Simulation summary

In the lab, MoP (P-6m2) shows a bulk modulus of 213 GPa (WC-type hexagonal, powder, 300 K, high-pressure synchrotron XRD). WC-type MoP was studied in PBEsol, where its bulk modulus equals 238 GPa. Within rMS-RPBEl, CdRhNiPb [F-43m] is found to have a density of states within about 0.2 eV of the Fermi level of 0.839 states/eV per atom and a mean Fermi velocity of 4.156 10⁵ m/s. MgPt2Zn [P4/mmm] was studied in PBEsol, where its elastic constant C33 equals 202.3 GPa, its elastic constant C44 equals 87.99 GPa, its Drude plasma energy (mean over directions) equals 6.421 eV, its Drude plasma energy (in the basal plane) equals 5.876 eV, its Drude plasma energy (along c) equals 7.391 eV and its resistivity times mean free path, ρλ (mean over directions) equals 12.28 10⁻¹⁶ Ω m². TiO2(B) (uniaxial strain ∥ [010]: +1%) was studied in PET-MAD-S 1.6 (machine-learned potential), where its energy relative to the unstrained cell equals 0.841 meV/atom and its uniaxial stress, positive in tension equals 2.254 GPa. MgYIr2Ga2 [P-3m1] (+1% (0001) biaxial strain) was studied in r2SCAN, where its lowest optical phonon at the zone centre (negative if imaginary) equals 72.53 cm⁻¹. Within PBEsol, Hf2WSn3 [R-3m] is found to have a density of states within about 0.2 eV of the Fermi level of 0.971 states/eV per atom, a shear modulus (Hill average) of 26.40 GPa, a Young's modulus (Hill average) of 73.84 GPa, an elastic constant C11 of 141.6 GPa, an elastic constant C12 of 104.9 GPa and an elastic constant C13 of 95.05 GPa. CuPbAsO4 [P-1] (+1.5% (001) biaxial strain) was studied in PBEsol, where its energy relative to the unstrained cell equals 1.807 meV/atom and its mean in-plane stress, positive in tension equals 1.235 GPa. CaPtCu4 [P-6m2] was studied in TM, where its density of states within about 0.2 eV of the Fermi level equals 0.299 states/eV per atom. Mg3TiPd4 [P4/mmm] was studied in r2SCAN (remark: doubtful), where its density of states within about 0.2 eV of the Fermi level equals 0.520 states/eV per atom. Within PBEsol, Ti2WIn [P4/mmm] is found to have a lattice constant a of 3.265 Å, a lattice constant c of 6.373 Å, a density of 9.639 g/cm³ and a mean distance to the nearest neighbour of 2.758 Å. Within HSE06, AgZn2GaO4 [I-42m] is found to have a calculated band gap of 1.62 eV. MgRuCuSi [F-43m] was studied in r2SCAN, where its electron-phonon coupling constant λ equals 0.483 and its electrons' mean free path at 300 K equals 6.358 nm. Within LDA, Zn2Sn2Bi3As [C2] is found to have a volume of 30.4 Å³/atom. Within HSE06, Ca4Mg2Te5S [C2/m] is found to have a transverse speed of sound in a polycrystal of 2.548 km/s and an elastic Debye temperature of 273.9 K. Ir4Mg3In5 [P-43m] was studied in PBEsol, where its density of states within about 0.4 eV of the Fermi level equals 0.397 states/eV per atom. Within r2SCAN+D3(BJ), WSnMo2S8 [P-6m2] is found to have a volume of 19.0 Å³/atom. Sr2Co2GaGe [P4mm] was studied in HSE06 (remark: doubtful: a missing or small moment may come from starting with too little spin, or none), where its lowest optical phonon at the zone centre (negative if imaginary) equals 83.76 cm⁻¹. Na2ZnSnSe4 [I-42m] was studied in PET-OMat-S (machine-learned potential), where its elastic constant C44 equals 2.90 GPa, its highest zone-centre vibration of the computed cell equals 230.9 cm⁻¹ and its Poisson's ratio (Hill average) equals 0.400. In experiments on CsMgCl3 (P63/mmc) at ambient pressure, the band gap is 8.5 eV. cubic perovskite CsMgCl3 (pressure: 4 GPa) was studied in BLYP, where its calculated band gap equals 4.28 eV. MgGa2Ge2 [I4/mmm] was studied in PBEsol, where its formation energy equals 0.08 eV/atom. Y6Al2O [Fm-3m] was studied in PBEsol, where its phonon-limited resistivity at 300 K equals 40.9 μΩ cm. Within HSE06+D3(BJ), NaTaOCl4 [C2] is found to have a lowest optical phonon at the zone centre (negative if imaginary) of 13.94 cm⁻¹. Fe2Al [I4/mcm] was studied in r2SCAN, where its density equals 5.898 g/cm³, its mean distance to the nearest neighbour equals 2.389 Å, its lattice constant a equals 5.613 Å, its lattice constant c equals 4.956 Å and its mean distance from the Al site to its 10 nearest neighbours equals 2.477 Å. Experiment gives unstrained PbTiO3 (P4mm) a volume of 12.66 Å³/atom (90 K, diffraction). Within r2SCAN, tetragonal PbTiO3 [P4mm] (+2% (100) biaxial strain) is found to have a volume of 13.6 Å³/atom.